1. cubic Co (Fm-3m): DFT (LDA) mean atomic volume 10.1 Å3/atom [measured: volume 11.13 Å³/atom (291 K, diffraction)]
2. cubic Zn2Ta (Fd-3m), same cell size and shape as HfZn2: r²SCAN+SOC DOS(E_F) 0.462 states/eV per atom, G_VRH 74.75 GPa, Young's modulus (Voigt–Reuss–Hill average) 180.8 GPa, elastic stiffness coefficient c11 213.8 GPa, elastic stiffness coefficient c12 48.69 GPa, elastic stiffness coefficient c44 69.96 GPa
3. trigonal ZnCdTe2 (P3m1), +1.5% (0001) biaxial strain: DFT (PBEsol) mean atomic volume 31.4 Å3/atom
4. ScGaN2 (P3m1): DFT (PBE) formation enthalpy -1.02 eV per atom
5. rhombohedral NbTa2TiN4 (R3m): DFT (PBE) mean atomic volume 10.5 Å3/atom
6. triclinic Al3Sc2CuO8 (P1): DFT (r2SCAN) (remark: doubtful) hole effective mass m_h* harmonically averaged over directions 6.553 m₀
7. FeCoPtNi (Pmmm), +2.4% biaxial strain in the (010) plane: DFT (r2SCAN) net spin moment 1.49 μB/atom [measured: unstrained Fe0.25Co0.25Ni0.25Pt0.25 (alloy, Fm-3m): saturation moment per atom 1.456 μB (50 K, isothermal magnetization curve)]
8. Cd2Hg2STe3 (Pm): DFT (PBEsol) minimum first-shell coordination distance d_min of Hg 2.572 Å, longest Hg–neighbour distance in the first coordination sphere 2.840 Å
9. trigonal AlInAs2 (P-3m1): DFT (r2SCAN) DOS within ~0.2 eV of E_F 0.323 states/eV per atom, average band velocity magnitude at E_F 6.137 10⁵ m/s
10. trigonal CuNiRh (P3m1): SevenNet-0 (machine-learned potential) G_VRH 63.43 GPa, Young's modulus (Voigt–Reuss–Hill average) 171.7 GPa, elastic stiffness coefficient c11 310.3 GPa, elastic stiffness coefficient c12 159.7 GPa, elastic stiffness coefficient c13 125.3 GPa, elastic stiffness coefficient c33 319.9 GPa
11. trigonal HfLi2F6 (P-31m): DFT (PBEsol) D_calc 5.201 g/cm³, mean nearest-neighbour distance 2.003 Å, lattice parameter a 4.952 Å, unit cell dimension c 4.605 Å, mean distance between the hafnium site and the 6 closest atoms 2.000 Å [measured: a = 4.975, c = 4.645 Å (293 K, diffraction)]
12. cubic PbTlI3 (Pm-3m): MS2 (remark: without LO-TO splitting) highest-frequency Γ mode without LO–TO splitting 82 cm-1